{"formula": "antifluorite sodium sulfide", "xc": "PBE+D3(BJ)", "atomic volume [Å³/atom]": 22.2, "lab value": "volume 23.39 Å³/atom (diffraction)"}
{"formula": "GaP (gallium phosphide)", "case": "at the lattice parameters of InP", "xc": "PBE", "remark": "without LO-TO splitting", "highest-frequency Γ mode without LO–TO splitting [1/cm]": 250, "lab value": "unstrained GaP (zinc blende, F-43m): highest zone-centre phonon 367 cm⁻¹ (Raman spectroscopy)"}
{"formula": "cubic lithium bismuthide", "case": "under uniaxial strain of -1.5% in the [111] direction", "xc": "PBE+D3(BJ)", "remark": "without LO-TO splitting", "highest-frequency Γ mode without LO–TO splitting [1/cm]": 382}
{"formula": "KScHf2O6", "sg": "Amm2", "xc": "PBEsol", "electron effective mass [m0]": 1.77}
{"formula": "Sn3SiO8", "sg": "P2/m", "xc": "rigid-ion Morse (force field)", "atomic volume [Å³/atom]": 11.0}
{"formula": "FePtNi", "sg": "P3m1", "case": "at the lattice parameters of FeCoNi", "xc": "SCAN", "density of states N(E) averaged over approximately E_F ± 0.2 eV [states/eV per atom]": 0.591, "average Fermi velocity [10⁵ m/s]": 5.340, "spin polarization near the Fermi level [%]": -56.77, "largest atomic spin magnetic moment [μB]": 2.768}
{"formula": "SnGe3Se4", "sg": "Pm", "xc": "rev-vdW-DF2", "atomic volume [Å³/atom]": 24.5}
{"formula": "K2NiF4-type strontium orthotitanate", "case": "at p = 8 GPa", "xc": "r2SCAN", "remark": "doubtful", "electron effective mass [m0]": 0.62}
{"formula": "wurtzite CdTe", "sg": "P63mc", "xc": "Stillinger-Weber (force field)", "atomic volume [Å³/atom]": 34.0, "lab value": "CdTe (F-43m): volume 34.01 Å³/atom (diffraction)"}
{"formula": "Al3GaO6", "sg": "R-3", "case": "under biaxial strain of -1% in the (0001) plane", "xc": "PET-MAD-S 1.6 (machine-learned potential)", "E(ε) − E(0) [meV per atom]": 3.052, "direction-averaged in-plane stress σ_ip (positive for tension) [GPa]": -5.649}
{"formula": "CdHgSTe", "sg": "P3m1", "case": "-2% biaxial strain in the (0001) plane", "xc": "PW91", "atomic volume [Å³/atom]": 30.7}
{"formula": "Sn2SSe", "sg": "Amm2", "case": "on the lattice of Pb2SSe", "xc": "r²SCAN+rVV10", "m_h* (harmonic average over directions) [m0]": 0.156}
{"formula": "Li2LaIn", "sg": "Fm-3m", "xc": "PBE", "atomic volume [Å³/atom]": 23.0}
{"formula": "Sn2Ge3Pb3", "sg": "P3m1", "xc": "PBE", "incompressibility [GPa]": 35}
{"formula": "Ba2SrSeO6", "sg": "Fm-3m", "xc": "PBEsol", "electron effective mass [m0]": 0.49}
{"formula": "Sr2ZrTiO6", "sg": "P4/mmm", "case": "at p = 15 GPa", "xc": "PET-OMat-S (machine-learned potential)", "lowest zone-center optical phonon frequency (negative if imaginary) [1/cm]": -190.0}
{"formula": "AlBN2", "sg": "R3m", "xc": "HSE03", "computed minimum direct band gap [eV]": 5.061}
{"formula": "RbAuSe", "sg": "Cmcm", "xc": "PBEsol", "computed band gap [eV]": 1.66}
{"formula": "WTeSe", "case": "2D form", "xc": "PBE", "computed band gap [eV]": 1.30}
{"formula": "Ta2MoSi6", "sg": "Immm", "xc": "PBE", "atomic volume [Å³/atom]": 14.4}
{"formula": "MoTe2", "case": "sheet", "xc": "PBEsol", "a-axis lattice constant [Å]": 3.502, "⟨d_NN⟩ [Å]": 2.713, "thickness between the outermost atoms [Å]": 3.617}
{"formula": "InGaAlSb3", "sg": "Cc", "xc": "r2SCAN", "m_h* (harmonic average over directions) [m0]": 0.104, "relative energy taking the Cm atomic ordering with 71% unlike-species pairs as zero [meV per atom]": -1.406}
{"formula": "Cd2SSe", "sg": "P4/mmm", "xc": "PET-OMAD-S (machine-learned potential)", "atomic volume [Å³/atom]": 21.1}
{"formula": "SrZrO3 (strontium zirconate)", "sg": "Pm-3m", "case": "at the lattice parameters of SrTiO3", "xc": "TPSS", "computed band gap [eV]": 3.73}